Relaxed structures from a DFT study of Co on Dy's site in Dy2O3 (Ia-3)

They can include metastable forms and reference structures, such as a clean host or a free molecule. Learned potentials proposed many of the starting structures, and made any amorphous part.

A periodic cell (CoDy31O48, charge -3, atomic moments summing to 1.2 μB), relaxed in r2SCAN with forces of up to 0.21 eV/Å left:
80
Lattice="0 0 -10.5989 0 10.5989 0 10.5989 0 0" pbc="T T T"
Dy 7.934 7.601 -10.588
Dy 2.622 8.309 -10.594
Dy 2.588 2.941 -10.497
Co 1.216 0.308 -10.231
O 3.978 1.439 -9.588
O 6.786 3.917 -9.579
O 1.486 6.686 -9.549
O 8.871 9.066 -9.35
O 1.026 3.906 -9.204
O 6.315 6.763 -9.229
O 4.272 9.131 -9.215
O 6.666 1.01 -9.12
O 9.345 1.684 -9.108
O 3.929 4.267 -9.07
O 9.216 6.281 -9.124
O 1.348 9.482 -9.021
Dy 5.344 2.639 -8.311
Dy 10.532 7.987 -8.321
Dy 8.315 0.027 -7.999
Dy 2.952 0.111 -8.043
Dy 2.29 5.322 -7.952
Dy 7.619 5.265 -7.969
Dy 0.062 2.567 -7.679
Dy 5.304 7.978 -7.619
O 9.241 4.233 -6.802
O 3.937 6.351 -6.799
O 6.668 9.57 -6.788
O 1.394 1.015 -6.692
O 4.26 1.524 -6.674
O 6.37 3.799 -6.659
O 1.024 6.793 -6.679
O 9.574 9.099 -6.623
O 6.797 6.661 -6.361
O 3.795 9.22 -6.356
O 9.138 1.373 -6.285
O 1.528 3.932 -6.331
Dy 2.638 2.286 -5.279
Dy 7.981 2.974 -5.291
Dy 5.301 5.289 -5.307
Dy 10.597 5.276 -5.327
Dy 2.636 7.609 -5.325
Dy 7.948 8.295 -5.318
Dy 5.269 10.585 -5.319
Dy 10.589 10.594 -5.273
O 6.76 1.367 -4.288
O 9.072 6.636 -4.289
O 1.482 9.204 -4.304
O 3.803 3.928 -4.249
O 6.314 9.07 -3.964
O 1.046 1.482 -3.903
O 9.571 3.807 -3.924
O 4.246 6.781 -3.94
O 3.911 1.02 -3.806
O 6.666 4.241 -3.802
O 1.37 6.307 -3.829
O 9.203 9.516 -3.796
Dy 5.274 2.625 -2.99
Dy 0.003 7.927 -3.004
Dy 7.6 0.008 -2.664
Dy 2.982 5.292 -2.626
Dy 8.293 5.286 -2.647
Dy 2.282 10.525 -2.612
Dy 10.594 2.613 -2.29
Dy 5.298 7.934 -2.318
O 9.065 1.245 -1.722
O 1.384 4.267 -1.468
O 6.646 6.301 -1.518
O 1.231 8.862 -1.53
O 3.988 9.541 -1.535
O 6.273 1.46 -1.399
O 4.238 3.785 -1.369
O 9.524 6.801 -1.397
O 1.554 1.392 -1.115
O 6.809 9.193 -1.085
O 9.109 3.974 -1.03
O 3.811 6.66 -1.041
Dy 7.991 2.276 -0.046
Dy 0.005 5.326 -0.016
Dy 5.279 5.271 -0.006
Dy 5.323 10.584 -0.013

A periodic cell (CoDy31O48, charge +1, atomic moments summing to 1 μB), relaxed in r2SCAN:
80
Lattice="0 0 -10.5989 0 10.5989 0 10.5989 0 0" pbc="T T T"
Dy 7.996 2.236 -10.573
Dy 2.633 2.97 -10.554
O 9.288 9.343 -9.774
O 3.838 1.381 -9.558
O 6.823 3.914 -9.56
O 1.495 6.722 -9.569
O 9.772 1.309 -9.346
O 1.254 9.772 -9.291
O 1.042 3.838 -9.22
O 6.356 6.821 -9.247
O 4.177 9.111 -9.237
O 6.721 1.031 -9.105
O 3.918 4.245 -9.105
O 9.234 6.42 -9.114
Dy 0.027 7.997 -8.364
Dy 5.327 2.657 -8.293
Dy 2.969 0.048 -7.967
Dy 7.619 5.317 -7.959
Dy 8.361 10.57 -8
Dy 2.307 5.327 -7.944
Dy 0.046 2.634 -7.63
Dy 5.281 7.957 -7.623
O 1.38 1.043 -6.762
O 9.244 4.242 -6.823
O 3.92 6.357 -6.789
O 6.684 9.557 -6.827
O 4.244 1.496 -6.682
O 6.356 3.812 -6.68
O 1.04 6.824 -6.687
O 9.566 9.102 -6.725
O 9.11 1.364 -6.423
O 1.495 3.919 -6.356
O 6.785 6.677 -6.359
O 3.776 9.245 -6.359
Dy 5.298 0 -5.302
Dy 10.597 0 -5.302
Dy 2.656 2.308 -5.273
Dy 7.956 2.978 -5.319
Dy 5.298 5.299 -5.302
Dy 10.597 5.299 -5.302
Dy 2.641 7.62 -5.284
Dy 7.94 8.29 -5.331
O 6.82 1.354 -4.245
O 3.811 3.921 -4.244
O 9.101 6.679 -4.248
O 1.486 9.235 -4.181
O 1.03 1.496 -3.879
O 9.557 3.774 -3.916
O 4.241 6.785 -3.924
O 6.353 9.102 -3.922
O 3.913 1.041 -3.777
O 6.676 4.242 -3.816
O 1.353 6.356 -3.78
O 9.216 9.556 -3.841
Dy 5.316 2.642 -2.981
Dy 10.55 7.964 -2.973
Dy 8.29 5.27 -2.66
Dy 2.235 0.028 -2.604
Dy 2.977 5.282 -2.645
Dy 7.627 10.551 -2.637
Dy 5.269 7.941 -2.311
Dy 10.569 2.601 -2.24
O 1.363 4.178 -1.49
O 6.678 6.353 -1.499
O 3.875 9.567 -1.499
O 6.419 1.487 -1.366
O 4.241 3.777 -1.356
O 9.555 6.759 -1.384
O 9.342 0.827 -1.312
O 0.826 9.289 -1.259
O 9.101 3.876 -1.034
O 3.773 6.684 -1.044
O 6.759 9.217 -1.045
O 1.308 1.255 -0.829
Dy 5.298 -0.001 -0.003
Co 10.598 0 -0.002
Dy 5.298 5.299 -0.003
Dy 10.598 5.299 -0.003
Dy 7.963 7.627 -0.05
Dy 2.599 8.361 -0.031

A periodic cell (CoDy31O48, charge +1, atomic moments summing to 2.9 μB), relaxed in r2SCAN with forces of up to 0.12 eV/Å left:
80
Lattice="0 0 -10.5989 0 10.5989 0 10.5989 0 0" pbc="T T T"
Dy 2.623 8.341 -10.572
Dy 2.637 2.984 -10.536
O 9.376 9.404 -9.864
O 3.819 1.371 -9.564
O 6.811 3.921 -9.563
O 1.511 6.669 -9.565
O 9.761 1.321 -9.375
O 1.037 3.826 -9.216
O 6.36 6.818 -9.25
O 4.248 9.105 -9.232
O 6.736 1.036 -9.121
O 3.914 4.233 -9.111
O 9.23 6.439 -9.126
O 1.405 9.57 -9.087
Dy 5.329 2.647 -8.296
Dy 0.079 7.968 -8.316
Dy 7.622 5.32 -7.97
Dy 8.362 10.588 -7.999
Dy 2.993 0.013 -7.944
Dy 2.316 5.306 -7.937
Dy 0.052 2.637 -7.626
Dy 5.299 7.954 -7.615
O 1.383 1.046 -6.754
O 9.246 4.245 -6.831
O 3.923 6.351 -6.788
O 6.697 9.57 -6.839
O 4.264 1.516 -6.659
O 6.355 3.818 -6.69
O 1.054 6.809 -6.674
O 9.563 9.113 -6.742
O 9.104 1.365 -6.436
O 6.793 6.673 -6.359
O 1.489 3.911 -6.348
O 3.796 9.228 -6.337
Dy 10.597 0 -5.301
Dy 2.659 2.3 -5.271
Dy 7.941 2.987 -5.33
Dy 5.297 5.299 -5.303
Dy 10.597 5.3 -5.303
Dy 2.656 7.611 -5.272
Dy 7.938 8.298 -5.334
Dy 5.297 10.598 -5.301
O 6.799 1.37 -4.268
O 9.107 6.687 -4.255
O 3.802 3.925 -4.244
O 1.492 9.233 -4.17
O 1.034 1.485 -3.861
O 9.544 3.79 -3.931
O 4.242 6.779 -3.914
O 6.333 9.082 -3.944
O 3.899 1.029 -3.764
O 6.673 4.248 -3.817
O 1.349 6.351 -3.774
O 9.213 9.551 -3.849
Dy 5.3 2.645 -2.989
Dy 10.546 7.96 -2.978
Dy 8.28 5.29 -2.667
Dy 7.604 10.588 -2.661
Dy 2.235 0.008 -2.605
Dy 2.974 5.28 -2.633
Dy 10.515 2.629 -2.288
Dy 5.266 7.952 -2.308
O 9.191 1.028 -1.516
O 1.366 4.158 -1.479
O 6.683 6.367 -1.494
O 3.861 9.563 -1.483
O 6.348 1.493 -1.371
O 4.235 3.779 -1.354
O 9.558 6.774 -1.389
O 0.835 9.277 -1.228
O 9.086 3.93 -1.037
O 3.786 6.677 -1.039
O 6.778 9.227 -1.041
O 1.221 1.194 -0.74
Dy 7.958 7.614 -0.065
Co 0 0 -0.001
Dy 5.298 -0.001 -0.003
Dy 7.973 2.257 -0.034
Dy -0.001 5.3 -0.003
Dy 5.298 5.298 -0.004

A periodic cell (CoDy31O48, charge +1, atomic moments summing to 4.8 μB), relaxed in r2SCAN with forces of up to 0.11 eV/Å left:
80
Lattice="0 0 -10.5989 0 10.5989 0 10.5989 0 0" pbc="T T T"
Dy 7.984 2.256 -10.576
Dy 2.64 2.984 -10.559
O 9.24 9.319 -9.741
O 3.829 1.38 -9.561
O 6.82 3.913 -9.561
O 1.492 6.718 -9.567
O 9.718 1.373 -9.307
O 1.04 3.832 -9.22
O 6.35 6.814 -9.244
O 4.193 9.11 -9.235
O 1.28 9.739 -9.246
O 6.713 1.034 -9.106
O 3.923 4.252 -9.103
O 9.232 6.405 -9.111
Dy 5.319 2.657 -8.294
Dy 0.021 7.986 -8.348
Dy 2.983 0.041 -7.961
Dy 7.614 5.316 -7.956
Dy 8.343 10.576 -7.989
Dy 2.307 5.321 -7.944
Dy 0.037 2.641 -7.618
Dy 5.283 7.954 -7.62
O 1.378 1.039 -6.772
O 9.238 4.247 -6.816
O 3.919 6.355 -6.79
O 6.683 9.56 -6.825
O 4.249 1.498 -6.677
O 6.355 3.81 -6.681
O 1.037 6.824 -6.69
O 9.565 9.106 -6.721
O 9.107 1.365 -6.404
O 6.785 6.678 -6.357
O 3.784 9.241 -6.356
O 1.498 3.925 -6.349
Dy 10.596 0.001 -5.301
Dy 2.654 2.307 -5.28
Dy 7.953 2.981 -5.314
Dy 5.297 5.298 -5.303
Dy 10.596 5.3 -5.303
Dy 2.644 7.616 -5.287
Dy 7.942 8.292 -5.326
Dy 5.298 10.597 -5.301
O 9.097 6.674 -4.253
O 6.811 1.357 -4.25
O 3.81 3.919 -4.245
O 1.488 9.234 -4.203
O 1.034 1.493 -3.882
O 9.56 3.776 -3.915
O 4.243 6.787 -3.924
O 6.349 9.098 -3.926
O 3.912 1.04 -3.778
O 6.676 4.245 -3.816
O 1.358 6.35 -3.789
O 9.218 9.557 -3.832
Dy 5.316 2.645 -2.984
Dy 10.563 7.956 -2.986
Dy 8.29 5.274 -2.659
Dy 2.253 0.019 -2.615
Dy 2.982 5.285 -2.647
Dy 7.614 10.561 -2.644
Dy 10.572 2.611 -2.256
Dy 5.276 7.942 -2.311
O 1.365 4.192 -1.493
O 6.675 6.348 -1.502
O 3.884 9.566 -1.497
O 9.316 0.861 -1.359
O 6.401 1.487 -1.368
O 4.244 3.783 -1.36
O 9.554 6.768 -1.384
O 0.878 9.225 -1.297
O 9.105 3.881 -1.035
O 3.777 6.685 -1.041
O 6.768 9.218 -1.044
O 1.357 1.28 -0.862
Co 0.002 0 0.001
Dy 5.299 -0.001 -0.002
Dy 0 5.3 -0.004
Dy 5.299 5.298 -0.004
Dy 7.956 7.615 -0.042
Dy 2.613 8.342 -0.031

A periodic cell (CoDy31O48, charge +3, atomic moments summing to 2.9 μB), relaxed in r2SCAN:
80
Lattice="0 0 -10.5989 0 10.5989 0 10.5989 0 0" pbc="T T T"
Dy 7.966 2.262 -10.567
Dy 2.654 2.984 -10.54
O 9.313 9.368 -9.821
O 3.838 1.382 -9.561
O 6.829 3.904 -9.563
O 1.492 6.738 -9.568
O 9.823 1.286 -9.376
O 1.206 9.868 -9.342
O 1.038 3.837 -9.222
O 6.353 6.816 -9.249
O 4.15 9.109 -9.24
O 6.728 1.033 -9.104
O 3.916 4.244 -9.106
O 9.237 6.438 -9.108
Dy 5.33 2.661 -8.286
Dy 0.021 7.969 -8.345
Dy 8.34 10.569 -7.976
Dy 2.989 0.066 -7.944
Dy 2.311 5.333 -7.94
Dy 7.623 5.323 -7.95
Dy 0.059 2.654 -7.615
Dy 5.273 7.948 -7.628
O 1.381 1.036 -6.764
O 9.245 4.245 -6.819
O 3.915 6.357 -6.785
O 6.692 9.559 -6.832
O 4.241 1.493 -6.685
O 6.357 3.814 -6.684
O 1.035 6.829 -6.696
O 9.564 9.101 -6.732
O 9.11 1.361 -6.443
O 1.495 3.918 -6.359
O 6.781 6.681 -6.36
O 3.782 9.248 -6.357
Dy -0.001 -0.001 -5.302
Dy 5.298 0 -5.303
Dy 2.658 2.314 -5.268
Dy 7.95 2.973 -5.327
Dy 5.298 5.299 -5.302
Dy 10.597 5.299 -5.302
Dy 2.647 7.627 -5.278
Dy 7.938 8.283 -5.336
O 6.814 1.351 -4.248
O 3.815 3.917 -4.244
O 9.102 6.68 -4.245
O 1.486 9.237 -4.16
O 1.032 1.497 -3.871
O 9.562 3.769 -3.908
O 4.239 6.783 -3.921
O 6.355 9.106 -3.92
O 3.905 1.039 -3.772
O 6.682 4.241 -3.818
O 1.351 6.354 -3.786
O 9.215 9.562 -3.84
Dy 5.323 2.65 -2.976
Dy 10.536 7.944 -2.988
Dy 2.973 5.274 -2.654
Dy 8.284 5.266 -2.664
Dy 7.608 10.532 -2.66
Dy 2.257 0.029 -2.627
Dy 10.575 2.629 -2.259
Dy 5.267 7.937 -2.318
O 1.359 4.16 -1.496
O 6.68 6.354 -1.497
O 3.869 9.565 -1.5
O 6.446 1.489 -1.364
O 4.244 3.783 -1.355
O 9.558 6.76 -1.382
O 9.39 0.731 -1.261
O 0.774 9.313 -1.228
O 9.104 3.861 -1.036
O 3.768 6.695 -1.041
O 6.758 9.216 -1.043
O 1.283 1.229 -0.782
Dy 7.942 7.614 -0.064
Dy 5.298 0 -0.003
Co 10.598 0 -0.002
Dy 5.298 5.299 -0.002
Dy 10.598 5.299 -0.002
Dy 2.63 8.336 -0.037

A periodic cell (CoDy31O48, atomic moments summing to 3.9 μB), relaxed in r2SCAN with forces of up to 0.20 eV/Å left:
80
Lattice="0 0 -10.5989 0 10.5989 0 10.5989 0 0" pbc="T T T"
Dy 0.038 0.025 -10.57
Dy 2.623 2.971 -10.573
Dy 5.297 5.287 -10.594
Dy 10.594 5.31 -10.597
Dy 7.952 7.615 -10.592
Dy 2.669 8.308 -10.578
Dy 5.274 10.575 -10.565
O 6.795 3.929 -9.554
O 9.142 9.237 -9.554
O 1.502 6.682 -9.549
O 3.613 1.225 -9.334
O 4.316 9.047 -9.293
O 9.545 1.502 -9.222
O 1.038 3.813 -9.232
O 6.345 6.796 -9.222
O 6.651 1.045 -9.102
O 3.921 4.213 -9.093
O 9.238 6.368 -9.096
O 1.475 9.612 -9.04
Dy 0.038 7.974 -8.285
Dy 5.281 2.621 -8.248
Dy 8.291 0 -7.951
Dy 2.309 5.299 -7.951
Dy 7.614 5.301 -7.95
Co 2.943 10.576 -7.971
Dy 5.28 7.979 -7.652
Dy 0.043 2.62 -7.618
O 1.48 0.985 -6.868
O 9.24 4.233 -6.808
O 3.92 6.388 -6.81
O 6.651 9.554 -6.801
O 6.353 3.812 -6.682
O 1.037 6.785 -6.671
O 9.544 9.096 -6.682
O 4.352 1.584 -6.582
O 3.611 9.376 -6.569
O 9.143 1.361 -6.35
O 1.505 3.916 -6.354
O 6.792 6.675 -6.349
Dy 5.276 0.029 -5.338
Dy 2.673 2.286 -5.331
Dy 7.954 2.984 -5.313
Dy 5.297 5.311 -5.309
Dy 10.595 5.286 -5.307
Dy 2.622 7.627 -5.328
Dy 7.938 8.293 -5.302
Dy 0.045 10.574 -5.338
O 6.783 1.359 -4.277
O 3.803 3.933 -4.253
O 9.104 6.671 -4.256
O 1.51 9.218 -4.247
O 1.037 1.486 -3.954
O 9.549 3.799 -3.931
O 4.241 6.823 -3.949
O 6.334 9.104 -3.927
O 3.922 1.028 -3.801
O 6.669 4.254 -3.815
O 1.379 6.354 -3.824
O 9.238 9.561 -3.818
Dy 5.29 2.645 -3.001
Dy 10.595 7.955 -2.988
Dy 2.3 0.001 -2.653
Dy 7.601 -0.001 -2.652
Dy 2.986 5.298 -2.653
Dy 8.286 5.299 -2.653
Dy 10.596 2.643 -2.319
Dy 5.289 7.954 -2.303
O 9.236 1.039 -1.486
O 1.377 4.246 -1.48
O 6.669 6.345 -1.49
O 3.92 9.568 -1.499
O 6.332 1.494 -1.374
O 4.242 3.775 -1.355
O 9.548 6.8 -1.374
O 1.036 9.111 -1.35
O 1.509 1.379 -1.057
O 3.802 6.665 -1.05
O 9.103 3.927 -1.049
O 6.779 9.239 -1.022
Dy 7.937 2.308 -0.001

A periodic cell (CoDy31O48, charge +2, atomic moments summing to 1.9 μB), relaxed in r2SCAN with forces of up to 0.15 eV/Å left:
80
Lattice="0 0 -10.5989 0 10.5989 0 10.5989 0 0" pbc="T T T"
Dy 0.043 0.067 -10.576
Dy 7.972 7.628 -10.586
Dy 2.682 8.34 -10.556
O 6.782 3.936 -9.541
O 1.504 6.722 -9.536
O 9.194 9.249 -9.548
O 3.4 1.211 -9.256
O 9.538 1.511 -9.226
O 1.024 3.845 -9.24
O 6.301 6.846 -9.23
O 6.639 1.062 -9.107
O 3.916 4.185 -9.097
O 9.225 6.383 -9.077
O 4.217 9.307 -9.116
O 1.592 9.69 -8.933
Dy 5.296 2.637 -8.252
Dy 0.038 7.963 -8.26
Co 2.98 0.002 -7.951
Dy 8.3 0.001 -7.951
Dy 2.308 5.3 -7.952
Dy 7.615 5.299 -7.952
Dy 5.295 7.962 -7.651
Dy 0.037 2.636 -7.643
O 1.593 0.912 -6.969
O 4.215 1.289 -6.79
O 9.225 4.216 -6.825
O 3.915 6.413 -6.804
O 6.639 9.537 -6.797
O 6.301 3.753 -6.672
O 1.023 6.754 -6.663
O 9.537 9.088 -6.677
O 3.397 9.386 -6.649
O 9.195 1.35 -6.354
O 1.505 3.877 -6.366
O 6.783 6.663 -6.362
Dy 5.345 0.012 -5.292
Dy 2.681 2.259 -5.345
Dy 7.972 2.971 -5.318
Dy 5.294 5.312 -5.299
Dy 10.59 5.265 -5.301
Dy 2.586 7.591 -5.307
Dy 7.953 8.265 -5.303
Dy 0.043 10.531 -5.327
O 6.785 1.343 -4.299
O 3.802 3.911 -4.278
O 9.118 6.667 -4.249
O 1.527 9.209 -4.221
O 1.068 1.486 -4.002
O 9.54 3.787 -3.936
O 4.238 6.817 -3.941
O 6.348 9.102 -3.924
O 3.947 1.028 -3.842
O 6.672 4.244 -3.824
O 1.375 6.341 -3.822
O 9.261 9.563 -3.825
Dy 5.293 2.66 -3
Dy 0.004 7.945 -2.963
Dy 2.334 0.001 -2.652
Dy 7.632 -0.001 -2.652
Dy 2.994 5.299 -2.653
Dy 8.281 5.301 -2.652
Dy 0.006 2.655 -2.341
Dy 5.294 7.939 -2.304
O 9.261 1.038 -1.48
O 1.374 4.259 -1.48
O 6.671 6.354 -1.479
O 3.947 9.57 -1.463
O 6.349 1.499 -1.381
O 4.238 3.783 -1.363
O 9.541 6.813 -1.367
O 1.069 9.113 -1.302
O 1.526 1.39 -1.083
O 9.118 3.933 -1.056
O 3.801 6.689 -1.027
O 6.785 9.257 -1.005
Dy 7.953 2.334 0
Dy 2.586 3.008 0.001
Dy 5.293 5.288 -0.004
Dy 10.59 5.333 -0.003
Dy 5.345 10.588 -0.013

A periodic cell (CoDy31O48, charge +2, atomic moments summing to 3.8 μB), relaxed in r2SCAN with forces of up to 0.16 eV/Å left:
80
Lattice="0 0 -10.5989 0 10.5989 0 10.5989 0 0" pbc="T T T"
Dy 0.038 0.049 -10.571
Dy 10.586 5.328 -10.597
Dy 7.97 7.622 -10.591
Dy 2.673 8.327 -10.569
O 9.168 9.244 -9.551
O 6.788 3.934 -9.54
O 1.502 6.712 -9.539
O 3.473 1.176 -9.246
O 9.535 1.505 -9.223
O 1.026 3.837 -9.236
O 6.318 6.827 -9.23
O 4.247 9.213 -9.178
O 6.632 1.057 -9.106
O 3.917 4.182 -9.097
O 9.226 6.376 -9.087
O 1.534 9.669 -8.975
Dy 0.03 7.968 -8.268
Dy 5.311 2.651 -8.249
Co 3.028 0.004 -7.95
Dy 8.292 0 -7.951
Dy 2.306 5.299 -7.951
Dy 7.625 5.299 -7.951
Dy 5.311 7.947 -7.658
Dy 0.029 2.632 -7.633
O 1.524 0.937 -6.922
O 9.225 4.223 -6.813
O 3.917 6.418 -6.805
O 6.631 9.541 -6.797
O 4.236 1.374 -6.736
O 6.315 3.768 -6.673
O 1.026 6.763 -6.666
O 9.535 9.095 -6.68
O 3.47 9.42 -6.662
O 9.164 1.355 -6.351
O 1.501 3.889 -6.363
O 6.789 6.663 -6.361
Dy 5.345 0.024 -5.284
Dy 2.669 2.271 -5.334
Dy 7.969 2.978 -5.31
Dy 5.297 5.314 -5.3
Dy 10.585 5.272 -5.304
Dy 2.583 7.585 -5.3
Dy 7.953 8.272 -5.303
Dy 0.036 10.553 -5.332
O 6.784 1.349 -4.289
O 3.799 3.915 -4.274
O 9.113 6.668 -4.25
O 1.531 9.216 -4.243
O 1.06 1.487 -3.978
O 9.544 3.79 -3.93
O 4.236 6.814 -3.944
O 6.344 9.105 -3.927
O 3.943 1.032 -3.833
O 6.666 4.248 -3.82
O 1.381 6.346 -3.828
O 9.254 9.558 -3.819
Dy 5.291 2.659 -2.994
Dy 0.001 7.949 -2.971
Dy 2.327 0 -2.652
Dy 7.633 0 -2.652
Dy 2.994 5.3 -2.652
Dy 8.281 5.3 -2.651
Dy 0.002 2.651 -2.331
Dy 5.292 7.939 -2.311
O 9.255 1.042 -1.485
O 1.381 4.255 -1.475
O 6.667 6.351 -1.484
O 3.944 9.568 -1.476
O 6.344 1.494 -1.379
O 4.236 3.785 -1.361
O 9.545 6.81 -1.372
O 1.06 9.114 -1.324
O 1.532 1.385 -1.061
O 9.113 3.931 -1.052
O 3.8 6.684 -1.031
O 6.787 9.249 -1.017
Dy 7.952 2.326 -0.002
Dy 2.583 3.016 -0.004
Dy 5.298 5.286 -0.005
Dy 5.346 10.573 -0.02

A periodic cell (CoDy31O48, charge +4, atomic moments summing to 3.8 μB), relaxed in r2SCAN with forces of up to 0.56 eV/Å left:
80
Lattice="0 0 -10.5989 0 10.5989 0 10.5989 0 0" pbc="T T T"
Dy 2.587 3.008 -10.591
O 6.765 3.934 -9.55
O 1.416 6.75 -9.54
O 9.282 9.223 -9.538
O 9.54 1.506 -9.266
O 3.672 1.233 -9.195
O 1.026 3.854 -9.241
O 6.267 6.879 -9.237
O 3.926 8.986 -9.207
O 6.635 1.025 -9.126
O 3.913 4.217 -9.106
O 9.161 6.333 -9.081
O 2.61 9.533 -8.793
Dy 5.33 2.685 -8.304
Dy 10.493 7.798 -8.231
Dy 2.304 5.311 -7.953
Dy 8.31 10.595 -7.962
Dy 7.566 5.288 -7.937
Co 3.176 0.295 -7.655
Dy 10.566 2.7 -7.661
Dy 5.319 7.917 -7.573
O 1.554 0.884 -7.009
O 9.202 4.25 -6.827
O 3.901 6.417 -6.787
O 6.66 9.552 -6.8
O 4.201 1.457 -6.689
O 6.298 3.763 -6.663
O 1.026 6.746 -6.656
O 9.549 9.09 -6.674
O 3.722 9.511 -6.511
O 9.183 1.364 -6.381
O 1.482 3.864 -6.382
O 6.756 6.676 -6.358
Dy 7.957 2.978 -5.304
Dy 5.282 5.31 -5.29
Dy 10.58 5.272 -5.293
Dy 2.589 7.608 -5.295
Dy 7.95 8.273 -5.303
Dy 10.573 10.547 -5.276
Dy 5.37 -0.001 -5.248
Dy 2.635 2.342 -5.247
O 6.805 1.365 -4.255
O 3.787 3.908 -4.27
O 9.101 6.667 -4.266
O 1.504 9.233 -4.251
O 1.042 1.501 -3.981
O 4.226 6.814 -3.951
O 9.535 3.8 -3.938
O 6.342 9.106 -3.925
O 3.939 1.047 -3.83
O 6.651 4.253 -3.819
O 1.376 6.353 -3.827
O 9.224 9.565 -3.818
Dy 5.295 2.663 -2.986
Dy 10.569 7.931 -3
Dy 2.323 0.011 -2.668
Dy 2.974 5.267 -2.682
Dy 8.259 5.306 -2.661
Dy 7.597 10.593 -2.657
Dy 10.587 2.688 -2.349
Dy 5.298 7.928 -2.334
O 9.21 1.06 -1.521
O 1.365 4.252 -1.476
O 6.663 6.365 -1.476
O 3.914 9.527 -1.483
O 6.288 1.466 -1.353
O 4.225 3.77 -1.355
O 9.535 6.808 -1.373
O 0.999 9.129 -1.355
O 9.086 3.924 -1.064
O 3.784 6.633 -1.099
O 1.509 1.374 -1.048
O 6.764 9.261 -0.987
Dy 2.569 8.14 -0.215
Dy 5.305 0.018 -0.051
Dy 10.507 0.098 -0.133
Dy 7.919 2.337 -0.006
Dy 5.283 5.288 -0.016
Dy 10.546 5.29 -0.022
Dy 7.947 7.627 -0.011

A periodic cell (CoDy31O48, charge -2, atomic moments summing to 2.1 μB), relaxed in r2SCAN with forces of up to 0.10 eV/Å left:
80
Lattice="0 0 -10.5989 0 10.5989 0 10.5989 0 0" pbc="T T T"
Dy 0.027 0.017 -10.578
Dy 5.273 -0.001 -10.553
Dy 5.286 5.325 -10.585
Dy 7.95 7.62 -10.593
Dy 2.678 8.33 -10.551
O 3.966 1.52 -9.771
O 6.792 3.934 -9.578
O 1.504 6.681 -9.557
O 9.108 9.233 -9.554
O 4.397 8.951 -9.356
O 9.558 1.504 -9.227
O 1.04 3.814 -9.236
O 6.381 6.781 -9.211
O 6.705 1.037 -9.1
O 3.913 4.296 -9.1
O 9.249 6.35 -9.107
O 1.352 9.582 -9.098
Dy 5.257 2.605 -8.32
Dy 0.043 7.979 -8.267
Dy 2.291 5.3 -7.953
Dy 7.606 5.303 -7.954
Dy 8.294 0 -7.949
Dy 0.03 2.627 -7.612
Dy 5.267 7.994 -7.62
Co 2.489 10.037 -7.529
O 1.375 1.05 -6.809
O 9.243 4.247 -6.8
O 3.905 6.355 -6.806
O 6.672 9.564 -6.803
O 6.38 3.854 -6.697
O 1.001 6.734 -6.667
O 9.518 9.081 -6.676
O 4.414 1.688 -6.539
O 9.116 1.359 -6.346
O 1.503 3.917 -6.344
O 6.786 6.684 -6.34
O 3.818 9.237 -6.286
Dy 5.278 0.048 -5.357
Dy 2.678 2.276 -5.353
Dy 0.075 10.548 -5.36
Dy 7.937 2.987 -5.33
Dy 5.285 5.297 -5.328
Dy 10.597 5.278 -5.293
Dy 2.614 7.628 -5.343
Dy 7.931 8.298 -5.294
O 6.804 1.387 -4.258
O 3.788 3.942 -4.261
O 9.092 6.664 -4.251
O 1.501 9.206 -4.201
O 1.034 1.474 -3.941
O 9.527 3.79 -3.928
O 4.249 6.814 -3.945
O 6.341 9.121 -3.934
O 3.917 1.04 -3.787
O 6.661 4.263 -3.817
O 1.356 6.351 -3.81
O 9.234 9.549 -3.812
Dy 5.288 2.646 -3.004
Dy 10.591 7.961 -2.983
Dy 7.609 0.006 -2.659
Dy 2.992 5.318 -2.665
Dy 8.28 5.299 -2.652
Dy 2.301 0.009 -2.642
Dy 0.004 2.643 -2.324
Dy 5.293 7.975 -2.312
O 9.236 1.05 -1.496
O 1.357 4.277 -1.531
O 6.665 6.346 -1.496
O 3.919 9.566 -1.511
O 6.373 1.51 -1.4
O 4.269 3.851 -1.401
O 9.543 6.794 -1.372
O 1.032 9.114 -1.355
O 1.486 1.397 -1.055
O 3.792 6.69 -1.058
O 6.824 9.221 -1.078
O 9.103 3.928 -1.049
Dy 7.939 2.303 -0.002
Dy 2.675 3.006 -0.017
Dy 0.003 5.31 -0.002
